Q: What does DFT-r2SCAN give for CuAgZn2 [P4/mmm]?
A: The bulk modulus is 120 GPa.

Q: What does r2SCAN+rVV10 give for rhombohedral potassium samarium bromide K3SmBr6 [R3, rhombohedral] (remark: 4f moments left out)?
A: The magnetic moment is 0.00 μ_B/atom.

Q: What does r2SCAN+rVV10 give for rhombohedral CdGaAsS [R3m, rhombohedral]?
A: The volumetric mass density is 5.08 g cm⁻³, the energy relative to the most stable decomposition products is 11 meV atom⁻¹ and the cohesive energy (E_coh) is 3.23 eV/atom.

Task: estimate the DFT-HSE06 result for Ag2HgSnSe4 [I-4].
Answer: theoretical direct band gap 0.54 eV and theoretical electronic band gap E_g with SOC included 0.45 eV

Task: estimate the HSE06+D3 result for As2S3 [P21/c].
Answer: V/N 21.8 Å³/atom
In experiments on it, the volume is 23.38 Å³/atom (diffraction).

Task: estimate the DFT-r2SCAN result for cubic nickel aluminum germanide Ni6AlGe(100) [Fm-3m, cubic].
Answer: E_surf 2.35 J m-2

Task: estimate the DFT-r2SCAN result for hexagonal intermetallic Zr4Al3(20-21) [P6/mmm, hexagonal].
Answer: E_surf 1.96 J m-2

Task: estimate the r2SCAN+rVV10 result for rhombohedral sodium thulium sulfide NaTmS2 [R-3m, rhombohedral].
Answer: ΔH_f -2.17 eV/atom

Task: estimate the r2SCAN+rVV10 result for the (102) surface of NaTeF5 [Pnma] (remark: perhaps lowered by a distortion).
Answer: E_surf 0.32 J m-2

Task: estimate the r2SCAN+rVV10 result for tetragonal zirconium tantalum nitride ZrTaN [P4/nmm, tetragonal].
Answer: V/N 14.4 Å³/atom

Q: What does RPBE give for rhombohedral platinum telluride Pt3Te8(10-10) [R-3, rhombohedral] (remark: relaxed again to a volume 8% larger than its try's)?
A: The ΔE_H (RPBE) is 0.086 eV, the E_ads of CO (RPBE) is -0.31 eV and the RPBE adsorption energy difference ΔE_H − ΔE_CO is 0.39 eV.

Task: estimate the DFT-r2SCAN result for triclinic bismuth nickel indium oxide Bi12NiIn3O28 [P1, triclinic] (remark: the magnetic order is undecided).
Answer: largest site-resolved magnetic moment 0.87 Bohr magnetons, μ_0M_s 0.02 T and energetic preference for ferromagnetism over the lowest-lying alternative ordering -1 meV per magnetic atom

Q: What does the study of doping limits (r2SCAN, against HSE06's band edges) give for orthorhombic Al2SiTe [Pna2_1, orthorhombic]?
A: The p-type doping limit relative to the valence band maximum is 0.36 eV and the E_CBM − E_pin for n-type doping is 0.22 eV.

Q: What does DFT-r2SCAN give for Y6Ir5 [I4/mmm]?
A: The magnetic moment is 0.00 μ_B/atom.

Q: What does DFT-r2SCAN give for cubic neodymium palladium sulfide NdPd3S4 [Pm-3n, cubic]?
A: The V/N is 19.1 Å³/atom.

Q: What does DFT-r2SCAN give for orthorhombic intermetallic GdZn2 [Imma, orthorhombic]?
A: The magnetic moment is 2.59 μ_B/atom.